| Formula | Space group | System | Theory | Remark | Result | measured |
|---|---|---|---|---|---|---|
| Na2InClBr2 | No. 156 | - | PBEsol | - | average electron effective mass 0.76 m₀ | - |
| Sb | No. 194 | - | PBEsol | - | average band velocity magnitude at E_F 10.61 10⁵ m/s | - |
| AgTaO3 | No. 221 | - | CHGNet 0.3.0 (machine-learned potential) | - | atomic volume 12.8 Å^3/atom | AgTaO3 (R3c): volume = 12.10 Å³/atom (diffraction) |
| PdCo2Ni | No. 11 | - | PBEsol | - | distance from nickel to the closest atom in its first coordination shell 2.472 Å; longest Ni–X distance (X = first-shell neighbor) 2.654 Å | - |
| CsCuO2 | No. 63 | - | SevenNet-0 (machine-learned potential) | - | atomic volume 22.9 Å^3/atom | volume = 21.59 Å³/atom (diffraction) |
| Ca6AuIn | No. 12 | - | WC | - | DOS within ~0.2 eV of E_F 1.010 states/eV per atom | - |
| PdPt3Te4 | No. 8 | +2% biaxial strain in the (010) plane, other dimensions held | PBE+D3(BJ) | - | mean nearest-neighbor separation 2.618 Å; distance from palladium to the closest atom in its first coordination shell 2.630 Å; longest Pd–X distance (X = first-shell neighbor) 2.739 Å | - |
| 4H-SrMnO3 | No. 194 | - | PBE | not the ground state | computed band gap E_g 0.55 eV | SrMnO3 (4H hexagonal perovskite, P63/mmc): band gap = 2.5 eV (film, UV-Vis transmission) |
| α-PbO | - | +2.25% biaxial strain in the (001) plane | LDA | - | computed minimum direct energy gap 1.936 eV | unstrained PbO (P4/nmm): smallest direct gap = 2.84 eV (300 K, optical absorption) |
| Sn4S7Se | No. 6 | +1.5% uniaxial strain along [100] | HSE06@PBE | - | computed minimum direct energy gap 1.613 eV | - |
| Cs3TaO8 | No. 121 | - | PBEsol | - | heat of formation -1.51 eV atom⁻¹ | - |
| CrB-type HfAl | - | - | r2SCAN | - | DOS within ~0.2 eV of E_F 0.503 states/eV per atom; average band velocity magnitude at E_F 5.372 10⁵ m/s; T_m 1876 K | melting point = 2073 K (congruent melting point from the assessed Al-Hf phase diagram) |
| MgSnO2 | No. 11 | -1% uniaxial strain along [010] | revPBE+D3(BJ) | - | atomic volume 15.2 Å^3/atom | - |
| cubic perovskite BaZrO3 | - | - | PBE | - | density 6.063 g/cm3; mean nearest-neighbor separation 2.291 Å; lattice constant a 4.231 Å; mean distance d_avg of the 6 nearest atoms from the Zr site 2.116 Å | density = 6.26 g/cm³ (cubic, theoretical density), a = 4.199 Å (cubic perovskite) |
| rock-salt CrN | - | - | PET-OMat-S (machine-learned potential) | not the ground state | compression modulus 201 GPa | bulk modulus = 257 GPa (powder, 300 K, synchrotron X-ray diffraction in a large-volume press) |
| TiSiC2 | No. 156 | - | PBE | - | average electron effective mass 0.92 m₀ | - |
| orthorhombic SiS2 | - | - | PBE+D3(BJ) | - | lowest zone-centre optic mode frequency (negative when imaginary) 84.94 cm⁻¹; mean clamped-ion dielectric constant 4.287; zero-frequency electronic refractive index (directional average) 2.070 | - |
| Bi2SeTe2 | - | 2D sheet | LDA | doubtful | ionization potential (IP) 5.93 eV | - |
| AuScF4 | No. 166 | - | PBE | doubtful | reciprocal of the direction-averaged inverse hole effective mass 4.591 m₀ | - |
| Ti7NiSi8 | Cm | - | PBE | - | distance from silicon to the closest atom in its first coordination shell 2.386 Å; longest Si–X distance (X = first-shell neighbor) 2.966 Å | - |
| Zn2SSe | No. 186 | - | PBE+D3(BJ) | - | atomic volume 20.9 Å^3/atom | - |
| InGaAlP3 | P3m1 | - | PBE | - | average electron effective mass 0.11 m₀ | - |
| Ba2PbWO6 | No. 87 | - | r2SCAN | - | average electron effective mass 0.73 m₀ | - |
| Hf2ZrGeO8 | No. 25 | - | PBEsol | doubtful | computed band gap E_g 1.05 eV | - |
| PtNi3Ge2Si2 | No. 6 | +3% biaxial strain in the (001) plane | RPBE | - | DOS within ~0.2 eV of E_F 0.278 states/eV per atom | - |
| Mg3CdZn2S6 | Pm | - | vdW-DF-cx | - | heat of formation -1.18 eV atom⁻¹ | - |
| Hg4SSeTe2 | P3m1 | +0.8% uniaxial strain along [0001] | Stillinger-Weber (force field) | - | strain energy 0.320 meV/atom; tension-positive uniaxial stress 0.432 GPa | - |
| Ti2TaWAl8 | Imm2 | -0.75% uniaxial strain along [100] | PBEsol | - | lattice constant a 3.855 Å; b-axis lattice constant 7.899 Å; lattice parameter c 12.13 Å; density 6.081 g/cm3; mean nearest-neighbor separation 2.675 Å; distance from tantalum to the closest atom in its first coordination shell 2.709 Å | - |
| cubic perovskite SrNbO3 | No. 221 | +2% uniaxial strain along [001], other dimensions held | PBEsol | doubtful | DOS within ~0.2 eV of E_F 0.242 states/eV per atom | - |
| Co2PI | No. 187 | at 10 GPa | revTPSS | - | DOS within ~0.2 eV of E_F 0.676 states/eV per atom; average band velocity magnitude at E_F 3.340 10⁵ m/s | - |
| MoTa2VO8 | No. 8 | -1% biaxial strain in the (001) plane | PBE | - | longest Mo–X distance (X = first-shell neighbor) 1.772 Å; ε_⊥ (normal to the (001) plane) 0.909 % | - |
| YScAl2O6 | P21/c | - | r2SCAN | - | reciprocal of the direction-averaged inverse hole effective mass 1.253 m₀ | - |